{"formula": "RbYOTe", "sg": "No. 25", "case": "-0.75% biaxial strain in the (001) plane", "xc": "DFT (PBEsol)", "volume per atom [A^3/atom]": 32}
{"formula": "ordered Ta₀.₅Nb₀.₅P", "sg": "No. 7", "case": "Pc order with 75% unlike pairs", "xc": "DFT (PBEsol)", "volume per atom [A^3/atom]": 15}
{"formula": "rock-salt NaF", "sg": "Fm-3m", "measured": "volume = 12.44 Å³/atom (303 K, diffraction)", "xc": "r2SCAN+rVV10", "volume per atom [A^3/atom]": 12}
{"formula": "OsFe₃B₄", "sg": "No. 6", "case": "-1% biaxial strain in the (001) plane", "xc": "PET-OMat-S (machine-learned potential)", "volume per atom [A^3/atom]": 9}
{"formula": "ThHg₂", "sg": "No. 194", "case": "-1.2% biaxial strain in the (10-10) plane", "measured": "unstrained ThHg2 (P63/mmc): volume = 25.12 Å³/atom (diffraction)", "xc": "r2SCAN meta-GGA", "volume per atom [A^3/atom]": 26}
{"formula": "ordered Mg₀.₅Zn₀.₅O", "sg": "No. 166", "case": "-1.2% uniaxial strain along [0001]", "xc": "MACE-MPA-0 (machine-learned potential)", "volume per atom [A^3/atom]": 10}
{"formula": "Li2TaNbO6", "sg": "R3", "xc": "DFT (PBEsol)", "volume per atom [A^3/atom]": 11}
{"formula": "Mn₂AgTe₄", "sg": "No. 227", "xc": "DFT (PBEsol)", "volume per atom [A^3/atom]": 26}
{"formula": "delafossite CuRhO2", "sg": "R-3m", "measured": "volume = 11.71 Å³/atom (diffraction)", "xc": "PET-MAD-S 1.6 (machine-learned potential)", "volume per atom [A^3/atom]": 12}
{"formula": "AgLi₂F₃", "sg": "No. 71", "case": "at 4.5 GPa", "xc": "PET-OMat-S (machine-learned potential)", "volume per atom [A^3/atom]": 11}
{"formula": "ordered Hf₀.₅Ti₀.₅NbO₄", "sg": "No. 6", "xc": "r2SCAN meta-GGA", "volume per atom [A^3/atom]": 12}
{"formula": "Ag3Cu2NiSn2", "sg": "Pm", "case": "+1.5% biaxial strain in the (001) plane", "xc": "DFT (PBEsol)", "volume per atom [A^3/atom]": 16}